1. BiHfBa2O6 (P-1), -2.4% biaxial strain in the (010) plane: MACE-MPA-0 (machine-learned potential) cell volume per atom 15.6 Å^3/atom
2. CdBeO2 (I-42d): RS-DDH calculated smallest direct gap 3.394 eV
3. NiGe (Pm-3m): DFT-PBEsol cell volume per atom 12.6 Å^3/atom [lab value: NiGe (Pnma): volume 13.40 Å³/atom (diffraction)]
4. Ta2SnS4Se2 (P3m1), +2.4% biaxial strain in the (0001) plane: r2SCAN+D3(BJ) cell volume per atom 22.8 Å^3/atom
5. CaCu2GeTe4 (I-42m): DFT-PBEsol (remark: doubtful) hole effective mass (harmonic mean over directions) 0.469 m₀
6. MgZrF6 (Fm-3m): DFT-HSE06 calculated band gap 9.22 eV
7. InAlPAs (I41md): MS2 (remark: doubtful: it includes the strain energy of another functional's geometry) ΔEf -0.15 eV per atom
8. Zn2BaSi2O7 (Cmcm): DFT (LDA) electron effective mass 0.41 m₀
9. PdRh5 (P-3m1): DFT-r2SCAN cell volume per atom 14.0 Å^3/atom
10. Ga3ZnTi2 (Cmmm): OFR2 (remark: doubtful: it includes the strain energy of another functional's geometry) ΔEf -0.45 eV per atom
11. BiScNa2Se2S2 (P2/m): optPBE-vdW hole effective mass (harmonic mean over directions) 0.455 m₀
12. GaNiTi4N2 (P-6m2), -0.5% uniaxial strain along [1-100]: DFT-r2SCAN DOS near EF (about ±0.2 eV) 0.676 states/eV per atom, ΔE vs. the undeformed cell 0.213 meV atom⁻¹, σ_uniaxial (tensile > 0) -1.190 GPa
13. V2O5 (Pbam), +1.5% shear strain between [010] and [001]: PET-OMAD-S (machine-learned potential) ΔE vs. the undeformed cell 0.336 meV atom⁻¹, shear stress τ 0.498 GPa
14. ordered CdS0.4Se0.6 (I4/mmm), -1.2% uniaxial strain along [001]: DFT-r2SCAN mean lateral strain ε_lat 0.340 %
15. IrK2F6 (P-3m1): LAK total magnetic moment per atom 0.11 μB per atom
16. Sn2Pd5Ag5 (Pmm2), Pmm2 order with 58% unlike pairs: DFT-r2SCAN ΔEf -0.20 eV per atom
17. Cu3Mn2 (I4/mmm), on the lattice of Mn2Au3: BEEF-vdW total magnetic moment per atom 1.68 μB per atom
18. TiCo2NiAl2 (Amm2): EAM (force field) cell volume per atom 13.7 Å^3/atom
19. Rb2Na3Br5 (C2/m), +0.5% uniaxial strain along [001]: DFT-PBEsol electron effective mass 0.34 m₀
20. wurtzite BeSe: DFT-r2SCAN electron effective mass 0.39 m₀
21. CuCa2PbSi2O8 (P-3m1), on the lattice of BaCa2CuSi2O8: revTPSS DOS near EF (about ±0.4 eV) 0.181 states/eV per atom, near-EF spin polarization -99.70 %, highest spin moment of any atom 0.713 μ_B
22. CdS (R3m), at 3 GPa: DFT-PBEsol calculated smallest direct gap 1.155 eV [lab value: CdS (P63mc) at ambient pressure: band gap 2.58 eV (at 1.3 K)]
23. SiO2 (P6322), -2.4% uniaxial strain along [11-20]: DFT-HSE06 (remark: doubtful: the cells may differ in a second way, such as a distortion that only some of them made, so their differences needn't come from the stated change) unit-cell parameter a 5.081 angstrom, length of lattice vector c 8.472 angstrom, mean lateral strain ε_lat -0.216 % [lab value: unstrained SiO2 (β-tridymite (intermediate), P6322): a = 5.01 Å]
24. Mo4Ru2Nb3 (P-3m1): DFT-PBEsol cell volume per atom 15.5 Å^3/atom
25. SnPb5STeSe4 (Cm): MACE-MPA-0 (machine-learned potential) ΔEf -0.51 eV per atom
26. MnNi6Ga (P4/mmm): DFT-PBEsol cell volume per atom 10.9 Å^3/atom
27. AlAg2BaSe4 (I-42m): DFT (LDA) calculated band gap 0.00 eV
28. Ni2Nb (Fd-3m): DFT-r2SCAN unit-cell parameter a 6.730 angstrom, ρ_calc 9.164 g/cm3, average distance from each atom to its closest neighbor 2.516 angstrom, minimum first-shell coordination distance d_min of Ni 2.380 angstrom, maximum distance from Ni to its first-shell neighbors 2.380 angstrom
29. HgLiRbTe2 (I-4m2), on the lattice of CsLiHgTe2: LC-ωPBE calculated band gap 5.78 eV
30. CoIr6Si7 (P4/mmm): DFT-PBEsol ρ_calc 13.15 g/cm3, average distance from each atom to its closest neighbor 2.541 angstrom, unit-cell parameter a 2.811 angstrom, length of lattice vector c 22.52 angstrom, d_avg (Ir site to first-shell neighbours) 2.654 angstrom
31. SnInCa (P63/mmc), at 1.5 GPa: DFT-PBEsol calculated band gap 0.00 eV
32. phenacite-type Ge3N4: DFT-PBEsol cell volume per atom 12.4 Å^3/atom